revPBE run on ScIn2AlN4 (P-42m) finished: calculated maximum bandgap in the neighbourhood of the Fermi energy = 1.423 eV, calculated energy gap between occupied and unoccupied states = 1.423 eV
DFT-PBEsol run on C1 Hf1 N1 Zr1(110) surface (P4/mmm), slab thickness = 6.9 Å (remark: doubtful: it includes the strain energy of another functional's geometry) finished: surface energy = 1.75 J m-2
DFT-PBE run on TiIrSi2 (Pmc21), (010) surface, 9.3 Å film finished: mean nearest-neighbour distance = 2.409 Å, film thickness (nucleus to nucleus) = 8.833 Å, minimum interatomic distance = 2.323 Å
DFT (LDA) run on Mn1 P1 S3 (C2/m), magnesium-for-manganese substitution (Mg_Mn), on 1 of 6 sublattice sites finished: calculated maximum bandgap in the neighbourhood of the Fermi energy = 0.967 eV, calculated energy gap between occupied and unoccupied states = 0.967 eV; vs experiment: undoped Mn1 P1 S3 (layered MPS3 structure, C2/m): band gap = 2.94 eV (5 K, optical)